Compound & Symmetry & Case & experiment & Functional & Remark & Result \\
\hline
cubic RbPbRhF6 & F-43m & P = 6 GPa & - & PBEsol & - & mean electron effective mass 0.88 m_e \\
Fe6TlGe & P4/mmm & - & - & PET-OMat-S (machine-learned potential) & without LO-TO splitting & highest zone-center phonon frequency 256 cm-1 \\
cubic CrSi & P2_13 & - & volume 12.33 Å³/atom (diffraction) & PET-OMAD-S (machine-learned potential) & - & volume 11.7 Å³/atom \\
rhombohedral Cd7HgS7Se & R3m & uniaxial strain ∥ [0001]: +2%, transverse dimensions constant & - & r2SCAN & - & energy relative to the unstrained cell 2.570 meV/atom; uniaxial stress, positive in tension 1.843 GPa \\
monoclinic C9H10N2 & P2_1 & - & - & HSE06+D3 & - & calculated smallest direct gap 5.220 eV; hole mass (harmonic mean over directions) 3.073 m_e \\
tetragonal V2FeIr9 & P4/mmm & - & - & PBEsol & not the ground state & transverse speed of sound in a polycrystal 3.380 km/s; elastic Debye temperature 467.2 K \\
Cr2B & I4/mcm & - & volume 9.67 Å³/atom (diffraction) & PBEsol & - & volume 9.1 Å³/atom \\
tetragonal KAg2PS4 & I-42m & - & optical gap 2.92 eV (at an unstated temperature, from a Tauc plot) & r2SCAN+D3(BJ) & - & calculated band gap 1.58 eV \\